Simulation summary

* ZrGa12 (space group Fm-3m): HISS lowest optical-branch frequency at the BZ center (negative for an imaginary mode) -85.57 cm-1
* Ag2AsOF5 (space group Imm2, orthorhombic): MS-PBEl me* 0.58 m₀
* Hf2Ge (space group I4/mcm), +0.8% biaxial strain in the (110) plane: r2SCAN+SOC volume per atom 19.4 Å³/atom
* Ga3Al2P4As (space group R3m): PBE0 calculated minimum direct energy gap 3.081 eV
* Cu6GaSb (space group Pmm2), +2.25% shear strain between [001] and [100]: PBEsol density of states N(E) averaged over approximately EF ± 0.2 eV 0.270 states/eV per atom, E(ε) − E(0) 0.985 meV per atom, shear stress τ 1.161 GPa
* MnNi3Ga2 (space group P-3m1, trigonal), magnetic ordering: UUD: LDA (remark: doubtful) energy difference ΔE with respect to the FM-initialised solution 9.608 meV per Mn atom
* HfAgSiAs (space group P4/nmm): PBEsol heat of formation -0.49 eV/atom
* trimanganese silicide (space group Pm-3n, cubic), ferromagnetic configuration: MS-B86bl net spin moment 0.54 μB per atom
* Zn3P2O8 (space group P-1, triclinic): HSE06 cell length a 4.956 Å, b lattice parameter 5.182 Å, c-axis lattice parameter 6.561 Å, D_calc 4.316 g/cc, mean nearest-neighbour distance 1.633 Å, shortest center-to-vertex distance in the P coordination polyhedron 1.519 Å [experimental value: Zn3P2O8 (monoclinic): density 4 g/cm³ (288 K)]
* CoSc2O (space group R-3m, rhombohedral), uniaxial strain ε = -3% along [0001]: LDA density of states N(E) averaged over approximately EF ± 0.2 eV 0.680 states/eV per atom, Fermi velocity averaged over the Fermi surface 3.222 10⁵ m/s
* TaMoRuIr5 (space group Pmm2, orthorhombic): r²SCAN density of states N(E) averaged over approximately EF ± 0.2 eV 0.437 states/eV per atom
* In4Ta2O11 (space group P-1, triclinic), constrained to the Bi4Ta2O11 lattice: r²SCAN me* 0.38 m₀
* ReMo2Se4Te2 (space group P3m1, trigonal): rev-vdW-DF2 volume per atom 22.9 Å³/atom
* MnSe (space group P63/mmc): CHGNet 0.3.0 (machine-learned potential) (remark: not the ground state; doubtful: it relaxed to a cell whose proportions differ from the given one's by over 8%) c44 12.46 GPa, Hill-averaged Poisson ratio 0.379, longitudinal sound velocity vl (polycrystalline) 3.651 km s⁻¹, isotropic aggregate VS 1.613 km s⁻¹, elastic-constant Debye temperature TD 199.6 K [experimental value: MnSe (cubic, Fm-3m): Debye temperature 360 K]
* Ba2UMnO6 (space group Fm-3m, cubic): r²SCAN volume per atom 15.1 Å³/atom
* In3AlGa2As3Sb3 (space group P31m, trigonal): LDA (remark: doubtful: it includes the strain energy of another functional's geometry) heat of formation -0.17 eV/atom
* B2 NiTi (space group Pm-3m, cubic), at 16 GPa: TPSS volume per atom 12.2 Å³/atom [experimental value: NiTi (P21/m) at ambient pressure: volume 13.68 Å³/atom (diffraction)]
* Ba2YFe3O8 (space group P4/mmm, tetragonal), ε_biax = -0.75% in the (100) plane: r²SCAN volume per atom 12.9 Å³/atom
* orthorhombic lanthanum titanium trioxide, under uniaxial strain of +1.6% in the [001] direction, other dimensions fixed: PET-OMAD-S (machine-learned potential) E(ε) − E(0) 2.113 meV per atom, σ (uniaxial, tension positive) 3.454 GPa
* BaMnOsO6 (space group P312, trigonal), ε_biax = -1.5% in the (0001) plane: PBEsol maximum local spin moment 2.383 μ_B
* Zr8Pt4Zn3Hg (space group Immm, orthorhombic): LDA (remark: doubtful: it includes the strain energy of another functional's geometry) heat of formation -0.66 eV/atom
* Ru3Ag2Co7 (space group P3m1, trigonal): SCAN+rVV10 net spin moment 1.04 μB per atom
* calcium metavanadate (space group C2/m, monoclinic), uniaxial strain ε = -1% along [010]: r²SCAN volume per atom 14.2 Å³/atom
* chalcopyrite AgGaSe2 (space group I-42d), +2.25% shear strain between [001] and [110]: HSE06 calculated bandgap energy 1.45 eV [experimental value: unstrained AgGaSe2 (chalcopyrite, I-42d): band gap 1.83 eV (300 K)]